| Formula | System | Method | Average volume per atom [Å^3/atom] | experiment |
|---|---|---|---|---|
| ε-dititanium nitride | (110) plane strained biaxially by -1% | PBEsol | 11.8 | unstrained Ti2N (P42/mnm): volume 12.37 Å³/atom (diffraction) |